Benchmark for zinc-blende ZnS (F-43m)

Grüneisen parameter at 300 K
- experiment: -0.14 (zincblende, low-temperature limit, from thermal expansion)
- calculated, first-order quasi-harmonic phonons in HSE06 (with r2SCAN's k-mesh correction): 0.85
- calculated, DFT (PBE): 0.864
- calculated, DFT-LDA: 0.75
- calculated, PET-OMAD-S (machine-learned potential): 0.735
- calculated, PBEsol, quasi-harmonic to first order: 0.83
- calculated, r2SCAN, quasi-harmonic to first order: 0.87
- calculated, DFT (PBEsol): 0.799
- calculated, r2SCAN+rVV10, quasi-harmonic to first order: 0.82
- calculated, DFT (r2SCAN): 0.87

C12
- experiment: 62.7 GPa (zinc blende)
- experiment: 65.4 GPa (cubic, single crystal, 93 K)
- experiment: 65.3 GPa (single crystal, 300 K)
- calculated, PET-OMat-S+D3(BJ) (machine-learned potential): 63.36 GPa
- calculated, DFT (PBEsol): 65.37 GPa
- calculated, r2SCANh: 64.9 GPa
- calculated, DFT (r2SCAN): 64.4 GPa
- calculated, PBE0: 61.6 GPa
- calculated, HSE06+D3: 68.2 GPa
- calculated, r2SCAN0: 66.4 GPa
- calculated, hybrid DFT (HSE06): 60.6 GPa
- calculated, rVV10: 57.5 GPa
- calculated, DFT (PBE): 55.78 GPa
- calculated, DFT-LDA: 71.44 GPa
- calculated, SevenNet-0 (machine-learned potential): 57.9 GPa
- calculated, revPBE: 50.4 GPa
- calculated, CHGNet 0.3.0 (machine-learned potential): 48.83 GPa

Poisson's ratio
- experiment: 0.31 (cubic, polycrystal, 293 K)
- experiment: 0.29 (sphalerite, CVD material)
- experiment: 0.28 (multispectral grade)
- calculated, PBE0: 0.3
- calculated, rVV10: 0.302
- calculated, DFT (r2SCAN): 0.301
- calculated, MACE-MPA-0 (machine-learned potential): 0.309
- calculated, hybrid DFT (HSE06): 0.298
- calculated, DFT-LDA: 0.312
- calculated, vdW-DF2: 0.281
- calculated, r2SCAN+D3(BJ): 0.307
- calculated, HSE06+D3: 0.314
- calculated, PBEsol+D3: 0.327
- calculated, DFT (PBE): 0.295
- calculated, CHGNet 0.3.0 (machine-learned potential): 0.372
- calculated, DFT (PBEsol): 0.31
- calculated, r2SCAN+D4: 0.307